DFT results

| Formula | Space group | System | Functional | Remark | Result | expt. |
|---|---|---|---|---|---|---|
| SrTiO3 | Amm2 | +2% biaxial strain in the (010) plane | GGA-PBEsol | - | mean atomic volume 12 Å^3/atom | unstrained SrTiO3 (Pm-3m): volume = 11.85 Å³/atom (diffraction) |
| Ga2AlAs2Bi | I-4m2 | - | GGA-PBE | - | mean atomic volume 27 Å^3/atom | - |
| 3C-CSi | F-43m, no. 216 | - | GGA-PBE | - | relative total energy (R3m phase taken as zero) 0.38 meV/atom | - |
| GeSi | Cm, no. 8 | +4.5% [010]/[001] shear strain | HSE06@PBE | - | theoretical band-gap energy 0.7 eV | Si0.5Ge0.5 (alloy, amorphous): optical gap = 1.45 eV (film, hydrogenated a-Si,Ge:H, about 50 at.% Ge, glow discharge, Tauc plot) |
| InN₈Sc₆Y | C2/m, no. 12 | at p = 6 GPa | GGA-PBE | - | mean atomic volume 12 Å^3/atom | - |
| ReS₄W | P-6m2, no. 187 | at p = 4.5 GPa | rev-vdW-DF2 | - | mean atomic volume 17 Å^3/atom | - |
| Al₄Ga | I4/mmm, no. 139 | - | GGA-PBE | doubtful | near-Fermi-level density of states (DOS, window half-width ≈ 0.2 eV) 0.398 states/eV per atom | - |
| MnFeNi6 | P4/mmm | - | r²SCAN | doubtful: it includes the strain energy of another functional's geometry | formation energy -0.2 eV/atom | - |